Calculated properties

Experimentally, unstrained MgO (Fm-3m) has a band gap of 7.8 eV. With HSE06, we obtain for rock salt magnesium oxide (biaxial ε∥ = -3.6%, (111) plane) a calculated band gap Eg of 6.91 eV.
When unstrained AlN (P63mc) is measured, the volume is 10.43 Å³/atom (diffraction). Calculations on w-aluminum nitride (biaxial ε∥ = -0.5%, (0001) plane) with MEAM (force field) yield a cell volume per atom of 10.4 Å³/atom.